Computed values

GdSbTe3 (R3m) was studied in Boltzmann equation in the hybrid HSE06+D3, where its κ$_{C}$/(κ$_{P}$ + κ$_{C}$) at 300 K (phonon BTE, HSE06) equals 2.16 % and its HSE06-BTE average phonon linewidth normalized by frequency at 300 K equals 1.21 %.
Within Boltzmann equation in the hybrid HSE06, PtGeTe (P2$_{1}$3, cubic) is found to have a κ$_{C}$/(κ$_{P}$ + κ$_{C}$) at 300 K (phonon BTE, HSE06) of 0.40 %, a ratio of maximum to minimum directional lattice thermal conductivity at 300 K from the Boltzmann transport equation with HSE06 of 1.00, a lattice thermal conductivity along the least conductive direction at 300 K (BTE, HSE06) of 17.99 W/(m K), a HSE06-BTE average phonon linewidth normalized by frequency at 300 K of 0.27 % and a directionally averaged HSE06 κ$_{L}$ at 300 K of 17.99 W/(m K).
When Cd2ZnSe3 (alloy, P63mc) is measured, the thermal conductivity is 2.449 W/(m K) (295 K, photopyroelectric diffusivity and effusivity). Within Boltzmann equation in the hybrid HSE06, Cd$_{2}$ZnSe$_{3}$ (Imm2, orthorhombic) is found to have a κ$_{C}$/(κ$_{P}$ + κ$_{C}$) at 300 K (phonon BTE, HSE06) of 1.46 %, a ratio of maximum to minimum directional lattice thermal conductivity at 300 K from the Boltzmann transport equation with HSE06 of 1.07, a lattice thermal conductivity along the least conductive direction at 300 K (BTE, HSE06) of 6.39 W/(m K), a HSE06-BTE average phonon linewidth normalized by frequency at 300 K of 2.01 % and a directionally averaged HSE06 κ$_{L}$ at 300 K of 6.6 W/(m K).
Mg$_{2}$ZnAs$_{2}$ (P3m1, trigonal) was studied in Boltzmann equation in the hybrid HSE06, where its κ$_{C}$/(κ$_{P}$ + κ$_{C}$) at 300 K (phonon BTE, HSE06) equals 12.87 %, its ratio of maximum to minimum directional lattice thermal conductivity at 300 K from the Boltzmann transport equation with HSE06 equals 1.64, its lattice thermal conductivity along the least conductive direction at 300 K (BTE, HSE06) equals 1.21 W/(m K), its HSE06-BTE average phonon linewidth normalized by frequency at 300 K equals 4.34 % and its directionally averaged HSE06 κ$_{L}$ at 300 K equals 1.73 W/(m K).
Within Boltzmann equation in the hybrid HSE06, V$_{4}$O$_{7}$F$_{5}$ (P1, triclinic) is found to have a κ$_{C}$/(κ$_{P}$ + κ$_{C}$) at 300 K (phonon BTE, HSE06) of 20.73 % and a HSE06 average phonon linewidth-to-frequency ratio at 300 K of 3.6 %.
Within Boltzmann equation in the hybrid HSE06, Zn3BeS4 (I-42m) is found to have a κ$_{C}$/(κ$_{P}$ + κ$_{C}$) at 300 K (phonon BTE, HSE06) of 0.50 %, a ratio of maximum to minimum directional lattice thermal conductivity at 300 K from the Boltzmann transport equation with HSE06 of 1.08, a lattice thermal conductivity along the least conductive direction at 300 K (BTE, HSE06) of 18.35 W/(m K), a HSE06-BTE average phonon linewidth normalized by frequency at 300 K of 0.75 % and a directionally averaged HSE06 κ$_{L}$ at 300 K of 18.81 W/(m K).
strontium monoaluminate (P2$_{1}$, monoclinic) was studied in Boltzmann equation in the hybrid HSE06, where its κ$_{C}$/(κ$_{P}$ + κ$_{C}$) at 300 K (phonon BTE, HSE06) equals 22.56 %, its lattice thermal conductivity anisotropy κ$_{max}$/κ$_{min}$ at 300 K (HSE06) equals 1.17, its smallest eigenvalue of the HSE06 κ$_{l}$ tensor at 300 K equals 2.36 W/(m K), its HSE06 average phonon linewidth-to-frequency ratio at 300 K equals 2.4 % and its average lattice thermal conductivity at 300 K from the Boltzmann transport equation (HSE06) equals 2.60 W/(m K).
Hf2(CN2)N2 (P-3m1) was studied in Boltzmann equation in the hybrid HSE06, where its κ$_{C}$/(κ$_{P}$ + κ$_{C}$) at 300 K (phonon BTE, HSE06) equals 8.77 %, its ratio of maximum to minimum directional lattice thermal conductivity at 300 K from the Boltzmann transport equation with HSE06 equals 1.00, its lattice thermal conductivity along the least conductive direction at 300 K (BTE, HSE06) equals 3.30 W/(m K), its HSE06-BTE average phonon linewidth normalized by frequency at 300 K equals 4.34 % and its directionally averaged HSE06 κ$_{L}$ at 300 K equals 3.31 W/(m K).
Zn$_{2}$TiON$_{2}$ (Cmc2$_{1}$, orthorhombic) was studied in Boltzmann equation in the hybrid HSE06, where its κ$_{C}$/(κ$_{P}$ + κ$_{C}$) at 300 K (phonon BTE, HSE06) equals 5.46 %, its lattice thermal conductivity anisotropy κ$_{max}$/κ$_{min}$ at 300 K (HSE06) equals 1.8, its smallest eigenvalue of the HSE06 κ$_{l}$ tensor at 300 K equals 3.90 W/(m K), its HSE06 average phonon linewidth-to-frequency ratio at 300 K equals 2.2 % and its average lattice thermal conductivity at 300 K from the Boltzmann transport equation (HSE06) equals 5.03 W/(m K).
zinc blende Ge$_{0.5}$Si$_{0.5}$ (F$\bar{4}$3m, cubic) was studied in Boltzmann equation in the hybrid HSE06, where its κ$_{C}$/(κ$_{P}$ + κ$_{C}$) at 300 K (phonon BTE, HSE06) equals 0.00 %, its ratio of maximum to minimum directional lattice thermal conductivity at 300 K from the Boltzmann transport equation with HSE06 equals 1.00, its lattice thermal conductivity along the least conductive direction at 300 K (BTE, HSE06) equals 136.17 W/(m K), its HSE06-BTE average phonon linewidth normalized by frequency at 300 K equals 0.10 % and its directionally averaged HSE06 κ$_{L}$ at 300 K equals 136.17 W/(m K).
magnesium metaborate (C2/c, monoclinic) was studied in Boltzmann equation in the hybrid HSE06, where its κ$_{C}$/(κ$_{P}$ + κ$_{C}$) at 300 K (phonon BTE, HSE06) equals 3.00 %, its lattice thermal conductivity anisotropy κ$_{max}$/κ$_{min}$ at 300 K (HSE06) equals 2.5, its smallest eigenvalue of the HSE06 κ$_{l}$ tensor at 300 K equals 11.32 W/(m K), its HSE06 average phonon linewidth-to-frequency ratio at 300 K equals 0.9 % and its average lattice thermal conductivity at 300 K from the Boltzmann transport equation (HSE06) equals 19.03 W/(m K).
Within Boltzmann equation in the hybrid HSE06, ZnAl4As4Se (R3m) is found to have a κ$_{C}$/(κ$_{P}$ + κ$_{C}$) at 300 K (phonon BTE, HSE06) of 0.00 %, a ratio of maximum to minimum directional lattice thermal conductivity at 300 K from the Boltzmann transport equation with HSE06 of 1.84, a lattice thermal conductivity along the least conductive direction at 300 K (BTE, HSE06) of 14.73 W/(m K), a HSE06-BTE average phonon linewidth normalized by frequency at 300 K of 0.50 % and a directionally averaged HSE06 κ$_{L}$ at 300 K of 23.0 W/(m K).
Within Boltzmann equation in the hybrid HSE06, ZnBeSi$_{2}$N$_{4}$ (I$\bar{4}$, tetragonal) is found to have a κ$_{C}$/(κ$_{P}$ + κ$_{C}$) at 300 K (phonon BTE, HSE06) of 0.22 %, a ratio of maximum to minimum directional lattice thermal conductivity at 300 K from the Boltzmann transport equation with HSE06 of 1.26, a lattice thermal conductivity along the least conductive direction at 300 K (BTE, HSE06) of 49.51 W/(m K), a HSE06-BTE average phonon linewidth normalized by frequency at 300 K of 0.35 %, an average lattice thermal conductivity at 300 K from the Boltzmann transport equation (HSE06) of 53.73 W/(m K) and an isotropically averaged κ$_{ph}$ for 20 nm grains at 300 K at the HSE06 level of 9.58 W/(m K).
Within Boltzmann equation in the hybrid HSE06, PbIn$_{2}$O$_{5}$ (Cmcm, orthorhombic) is found to have a κ$_{C}$/(κ$_{P}$ + κ$_{C}$) at 300 K (phonon BTE, HSE06) of 6.29 %, a ratio of maximum to minimum directional lattice thermal conductivity at 300 K from the Boltzmann transport equation with HSE06 of 1.33, a lattice thermal conductivity along the least conductive direction at 300 K (BTE, HSE06) of 4.81 W/(m K), a HSE06-BTE average phonon linewidth normalized by frequency at 300 K of 3.32 % and a directionally averaged HSE06 κ$_{L}$ at 300 K of 5.82 W/(m K).
RbGeB3O7 (Pna21) was studied in Boltzmann equation in the hybrid HSE06, where its κ$_{C}$/(κ$_{P}$ + κ$_{C}$) at 300 K (phonon BTE, HSE06) equals 24.79 %, its ratio of maximum to minimum directional lattice thermal conductivity at 300 K from the Boltzmann transport equation with HSE06 equals 1.46, its lattice thermal conductivity along the least conductive direction at 300 K (BTE, HSE06) equals 1.03 W/(m K), its HSE06-BTE average phonon linewidth normalized by frequency at 300 K equals 3.09 % and its directionally averaged HSE06 κ$_{L}$ at 300 K equals 1.3 W/(m K).
CaBeSe$_{2}$ (Fdd2, orthorhombic) was studied in Boltzmann equation in the hybrid HSE06, where its κ$_{C}$/(κ$_{P}$ + κ$_{C}$) at 300 K (phonon BTE, HSE06) equals 6.82 %, its ratio of maximum to minimum directional lattice thermal conductivity at 300 K from the Boltzmann transport equation with HSE06 equals 1.50, its lattice thermal conductivity along the least conductive direction at 300 K (BTE, HSE06) equals 2.43 W/(m K), its HSE06-BTE average phonon linewidth normalized by frequency at 300 K equals 1.79 %, its average lattice thermal conductivity at 300 K from the Boltzmann transport equation (HSE06) equals 2.97 W/(m K) and its isotropically averaged κ$_{ph}$ for 20 nm grains at 300 K at the HSE06 level equals 1.65 W/(m K).
double perovskite tricalcium tungstate was studied in Boltzmann equation in the hybrid HSE06, where its κ$_{C}$/(κ$_{P}$ + κ$_{C}$) at 300 K (phonon BTE, HSE06) equals 28.12 %, its ratio of maximum to minimum directional lattice thermal conductivity at 300 K from the Boltzmann transport equation with HSE06 equals 1.11, its lattice thermal conductivity along the least conductive direction at 300 K (BTE, HSE06) equals 2.20 W/(m K), its HSE06-BTE average phonon linewidth normalized by frequency at 300 K equals 4.82 % and its directionally averaged HSE06 κ$_{L}$ at 300 K equals 2.34 W/(m K).
La$_{4}$MgMo$_{2}$O$_{12}$ (P$\bar{1}$, triclinic) was studied in Boltzmann equation in the hybrid HSE06, where its κ$_{C}$/(κ$_{P}$ + κ$_{C}$) at 300 K (phonon BTE, HSE06) equals 21.43 % and its HSE06-BTE average phonon linewidth normalized by frequency at 300 K equals 4.54 %.
Within Boltzmann equation in the hybrid HSE06, delafossite LaCuO$_{2}$ (R$\bar{3}$m, rhombohedral) is found to have a κ$_{C}$/(κ$_{P}$ + κ$_{C}$) at 300 K (phonon BTE, HSE06) of 0.81 %, a ratio of maximum to minimum directional lattice thermal conductivity at 300 K from the Boltzmann transport equation with HSE06 of 1.69, a lattice thermal conductivity along the least conductive direction at 300 K (BTE, HSE06) of 14.33 W/(m K), a HSE06 average phonon linewidth-to-frequency ratio at 300 K of 2.7 % and a directionally averaged HSE06 κ$_{L}$ at 300 K of 17.65 W/(m K).
Y$_{2}$HfO$_{5}$ (Pnma, orthorhombic) was studied in Boltzmann equation in the hybrid HSE06, where its κ$_{C}$/(κ$_{P}$ + κ$_{C}$) at 300 K (phonon BTE, HSE06) equals 9.03 %, its ratio of maximum to minimum directional lattice thermal conductivity at 300 K from the Boltzmann transport equation with HSE06 equals 1.33, its lattice thermal conductivity along the least conductive direction at 300 K (BTE, HSE06) equals 6.01 W/(m K), its HSE06-BTE average phonon linewidth normalized by frequency at 300 K equals 2.01 % and its directionally averaged HSE06 κ$_{L}$ at 300 K equals 6.99 W/(m K).
Within Boltzmann equation in the hybrid HSE06, Al$_{2}$SnTe (I$\bar{4}$2d, tetragonal) is found to have a κ$_{C}$/(κ$_{P}$ + κ$_{C}$) at 300 K (phonon BTE, HSE06) of 1.00 %, a ratio of maximum to minimum directional lattice thermal conductivity at 300 K from the Boltzmann transport equation with HSE06 of 1.16, a lattice thermal conductivity along the least conductive direction at 300 K (BTE, HSE06) of 16.45 W/(m K), a HSE06-BTE average phonon linewidth normalized by frequency at 300 K of 0.70 % and a directionally averaged HSE06 κ$_{L}$ at 300 K of 18.2 W/(m K).
Na$_{4}$Sn$_{5}$O$_{12}$ (P$\bar{1}$, triclinic) was studied in Boltzmann equation in the hybrid HSE06, where its κ$_{C}$/(κ$_{P}$ + κ$_{C}$) at 300 K (phonon BTE, HSE06) equals 26.20 %, its lattice thermal conductivity anisotropy κ$_{max}$/κ$_{min}$ at 300 K (HSE06) equals 1.52, its smallest eigenvalue of the HSE06 κ$_{l}$ tensor at 300 K equals 1.26 W/(m K), its HSE06 average phonon linewidth-to-frequency ratio at 300 K equals 3.0 % and its average lattice thermal conductivity at 300 K from the Boltzmann transport equation (HSE06) equals 1.57 W/(m K).
dimolybdenum trioxide (R$\bar{3}$c, rhombohedral) was studied in Boltzmann equation in the hybrid HSE06, where its κ$_{C}$/(κ$_{P}$ + κ$_{C}$) at 300 K (phonon BTE, HSE06) equals 0.48 % and its HSE06 average phonon linewidth-to-frequency ratio at 300 K equals 0.4 %.
AuInO$_{2}$ (P6$_{3}$/mmc, hexagonal) was studied in Boltzmann equation in the hybrid HSE06, where its κ$_{C}$/(κ$_{P}$ + κ$_{C}$) at 300 K (phonon BTE, HSE06) equals 0.52 %, its ratio of maximum to minimum directional lattice thermal conductivity at 300 K from the Boltzmann transport equation with HSE06 equals 2.06, its lattice thermal conductivity along the least conductive direction at 300 K (BTE, HSE06) equals 20.27 W/(m K), its HSE06-BTE average phonon linewidth normalized by frequency at 300 K equals 1.10 % and its directionally averaged HSE06 κ$_{L}$ at 300 K equals 27.5 W/(m K).